Computed values

Q: What does LDA give for SrNiSi (strontium nickel silicide) (P4/nmm)?
A: The volume is 22 Å^3/atom.

Q: What does WC give for Al3 Bi3 Cs1 H3 K2 (R3)?
A: The volume is 27 Å^3/atom.

Task: estimate the GFN1-xTB (tight binding) result for Ge1 Si3 (Cc) (+1.5% uniaxial strain along [100]).
Answer: volume 21 Å^3/atom

Experiment gives W (Im-3m) a volume of 15.85 Å³/atom (diffraction).
Q: What does PET-OMAD-S (machine-learned potential) give for α-tungsten?
A: The volume is 16 Å^3/atom.